Calculated properties

compound & space group & system & theory & remark & result & experimental value \\
\hline
Ge$_{3}$SnC$_{4}$ & No. 6 & - & PBEsol & doubtful & mean distance from the Sn site to its first shell of neighbours 2.410 Å & - \\
BaTi2O5 & C2 & - & r2SCAN & without LO-TO splitting & top optical phonon 886 cm-1 & highest zone-centre phonon 881.5 cm⁻¹ (confocal Raman) \\
intermetallic Hf$_{2}$Sn & No. 69 & - & HSE06 & - & computed band gap 0.00 eV & - \\
intermetallic PdAgZn$_{2}$ & No. 225 & - & PET-OMAD-S (machine-learned potential) & - & energy of formation -0.31 eV/atom & - \\
Rb4Li2BiSb & Amm2 & +1.5% uniaxial strain along [001] & PBEsol & - & energy relative to the unstrained cell 0.453 meV/atom; uniaxial stress, positive in tension 0.248 GPa & - \\
intermetallic PtRh & No. 59 & - & r2SCAN & doubtful & mean Fermi velocity 3.334 10⁵ m/s & - \\
cesium lithium palladium fluoride CsLiPdF$_{6}$ & No. 149 & - & PBEsol & - & lowest optical phonon at the zone centre (negative if imaginary) 48.15 cm⁻¹ & - \\
intermetallic TiMoZnAl & No. 47 & on the lattice of TiMoAuAl & vdW-DF3-opt1 & - & density of states within about 0.2 eV of the Fermi level 0.552 states/eV per atom; mean Fermi velocity 4.069 10⁵ m/s & - \\
NiAs-type PtSn & - & - & HISS & - & volume 19.9 Å³/atom & volume 19.91 Å³/atom (diffraction) \\
scandium indium aluminum nitride Sc$_{3}$InAlN$_{5}$ & No. 44 & - & PBE0 & - & computed band gap 2.90 eV & - \\
iron gallium germanide Fe$_{3}$GaGe$_{2}$ & No. 65 & - & HSE06 & - & computed band gap 0.00 eV & - \\
Ga5P4As & I-4 & - & PBEsol & - & hole mass (harmonic mean over directions) 0.184 m_e; shear modulus (Hill average) 51.04 GPa; Young's modulus (Hill average) 126.7 GPa; elastic constant C11 139.8 GPa; elastic constant C12 47.35 GPa & - \\
NaHgSbSe$_{4}$ & No. 82 & on the lattice of NaHgSbS4 & GW (G0W0@HSE06) & - & computed band gap 2.37 eV & - \\
intermetallic MoPt$_{8}$ & No. 139 & - & EAM (force field) & - & bulk modulus 261 GPa & - \\
hafnium platinum sulfide HfPt$_{3}$S$_{8}$ & No. 164 & - & rVV10 & without LO-TO splitting & top optical phonon 322 cm-1 & - \\
Cu$_{3}$Al$_{3}$SeS$_{5}$ & No. 157 & - & HSE06 & - & volume 19.4 Å³/atom & - \\
BaCu2O2 & I41/amd & +1.5% shear strain between [100] and [001] & HSE06 & without LO-TO splitting & top optical phonon 608 cm-1 & - \\
stannite-type CuMn2InSe4 & I-42m & -2.25% biaxial strain in the (001) plane & r2SCAN+rVV10 & - & volume 23.9 Å³/atom & - \\
intermetallic LaCuZn$_{2}$Al & No. 44 & - & OFR2 & - & density of states within about 0.2 eV of the Fermi level 0.681 states/eV per atom & - \\
intermetallic ZrPdCuSn & No. 216 & - & HSE06 & - & volume 17.2 Å³/atom & - \\
scandium manganese silicide ScMn$_{2}$Si$_{2}$ & No. 139 & - & r2SCAN & - & density of states within about 0.2 eV of the Fermi level 0.539 states/eV per atom; spin polarisation near the Fermi level -21.80 %; largest spin moment on one atom 2.360 μB & - \\
ZnScInSSe3 & P1, #1 & - & r2SCAN & doubtful & hole mass (harmonic mean over directions) 0.928 m_e & - \\
BeZnB & F-43m & - & r2SCAN & - & density 4.706 g/cm³; mean distance to the nearest neighbour 2.137 Å; lattice constant a 4.936 Å; mean distance from the Zn site to its 4 nearest neighbours 2.137 Å & - \\
cadmium sulfide CdS & No. 160 & - & rev-vdW-DF2 & - & volume 26.0 Å³/atom & CdS (F-43m): volume 24.81 Å³/atom (diffraction) \\
Cu2TeI6 & R-3 & - & BEEF-vdW & - & volume 41.0 Å³/atom & - \\
In$_{3}$Al$_{2}$PSb$_{4}$ & No. 160 & +2% biaxial strain in the (0001) plane & PBEsol & - & energy relative to the unstrained cell 7.613 meV/atom; mean in-plane stress, positive in tension 1.945 GPa & - \\
K$_{2}$NaLiZn$_{2}$O$_{4}$ & No. 8 & - & r2SCAN+rVV10 & - & energy of formation -1.59 eV/atom & - \\
TiMnIrSn & F-43m & - & PBEsol & - & lowest optical phonon at the zone centre (negative if imaginary) 193.7 cm⁻¹ & - \\
CsCl-type CoHf & - & on the lattice of CoIn & PBEsol & - & density of states within about 0.2 eV of the Fermi level 1.042 states/eV per atom; mean Fermi velocity 4.065 10⁵ m/s; spin polarisation near the Fermi level -12.33 %; largest spin moment on one atom 0.417 μB & - \\
fluorite-type CoSi2 & Fm-3m & - & SCAN+rVV10 & - & volume 12.4 Å³/atom & volume 12.87 Å³/atom (diffraction) \\
magnesium cadmium zinc telluride Mg$_{2}$CdZn$_{2}$Te$_{5}$ & No. 44 & - & r2SCAN & - & volume 31.9 Å³/atom & - \\
lithium barium selenide Li$_{2}$BaSe$_{2}$ & No. 164 & - & PBEsol+D3(BJ) & without LO-TO splitting & top optical phonon 380 cm-1 & - \\